Simulation summary

compound  symmetry  system  measured  functional  result
In$_3$PAsSb  Cm, #8  -  -  r2SCAN  lattice constant a 14.51 Å; lattice constant b 4.374 Å; lattice constant c 6.183 Å; density 5.352 g/cm³; mean distance to the nearest neighbour 2.622 Å; β of the conventional cell 115.2 °
Ti2Ag  I4/mmm  -  -  r2SCAN  volume 17.1 Å³ per atom
InGa3Se2S2  P3m1  -  -  optB88-vdW  mean electron effective mass 0.13 electron masses
Sc$_3$InN$_4$  Pmm2, #25  (001) plane strained biaxially by +3%, remaining dimensions unchanged  -  PBE  mean electron effective mass 0.36 electron masses
HgCd$_5$S$_2$Se$_4$  P3m1, #156  -  -  PET-OMat-S (machine-learned potential)  shear modulus (Hill average) 15.45 GPa; Young's modulus (Hill average) 41.71 GPa; elastic constant C11 67.66 GPa; elastic constant C12 38.40 GPa; elastic constant C13 32.54 GPa; elastic constant C33 75.56 GPa
beta-Si$_3$N$_4$  -  -0.8% [0001] uniaxial strain  Si3N4 (amorphous): electron mass = 0.5 m_e (film, approximate value)  PBE  mean electron effective mass 0.51 electron masses
Si$_2$N$_2$O  Cmc2$_1$, #36  (010) plane strained biaxially by +2.4%, remaining dimensions unchanged  unstrained Si2N2O (Cmc21): static permittivity = 6.17 (dielectric measurement at 1 MHz)  PBEsol  static dielectric constant 6.3
CoPdCaP$_2$  I-4m2, #119  -  -  PBE  density 5.696 g/cm³; mean distance to the nearest neighbour 2.469 Å; lattice constant a 4.010 Å; lattice constant c 9.698 Å; mean distance from the P site to its 5 nearest neighbours 2.361 Å